formula; symmetry; system; experiment; theory; result
hexagonal diamond elemental silicon; P63/mmc, #194; -; Si (Fd-3m): volume 20.02 Å³/atom (diffraction); optPBE-vdW; cell volume per atom 20.6 Å3/atom
trigonal UBi2O6; P-3m1, #164; under biaxial strain of +1.5% in the (0001) plane; -; hybrid DFT (HSE06); theoretical E_gap 2.71 eV
PbSnO2; Pmmn; on the lattice of BaSnO2; -; hybrid DFT (HSE06); "photon energy at which the absorption coefficient reaches 10 μm⁻¹ 1.732 eV; reflectance R at λ = 589 nm 18.49 %; refractive index at 589 nm 2.383; extinction coefficient κ (λ = 589 nm) 0.499; refractive index at 193 nm 1.679; extinction coefficient κ (λ = 193 nm) 1.253"
Ag2ZnSnSTe3; Cm; -2% biaxial strain in the (001) plane; -; DFT (PBEsol); "elastic strain energy 3.453 meV/atom; average of the two in-plane principal stresses (tension taken as positive) -0.957 GPa"
tetragonal Ag12CuIn3; P4/mmm, #123; -; -; PET-OMAD-S (machine-learned potential); "c44 39.96 GPa; νH 0.379; longitudinal wave velocity of the polycrystalline aggregate 3.650 km s⁻¹; aggregate shear-wave velocity VS 1.612 km s⁻¹; θD from the mean sound velocity 210.2 K"
monoclinic Al4Te3Se3; Cm, #8; constrained to the Al4Te3S3 lattice; -; TASK; theoretical E_gap 3.35 eV
monoclinic C10H2Br2O2S2; C2/c, #15; -; -; HSE06+D3; "theoretical lowest direct bandgap 1.779 eV; hole conductivity effective mass (directional harmonic mean) 2.379 mₑ"
Nb3TiSi2Sn2; P-3m1; P-3m1 order with 20% unlike pairs; -; DFT (r2SCAN); E_f -0.28 eV per atom
hexagonal vanadium monocarbide; P63/mmc, #194; starting prototype: wurtzite; VC (Fm-3m): volume 9.14 Å³/atom (diffraction); GFN1-xTB (tight binding); cell volume per atom 10.2 Å3/atom
cubic TiBi; P213, #198; -; -; mBEEF; cell volume per atom 21.2 Å3/atom
tetragonal EuCo4P3; P4/mmm, #123; constrained to the EuCu4P3 lattice; -; PBEsol+SOC; magnetic moment per atom 0.97 μ_B/atom
ZnInAsTe; R3m; -; -; DFT (r2SCAN); hole conductivity effective mass (directional harmonic mean) 0.321 mₑ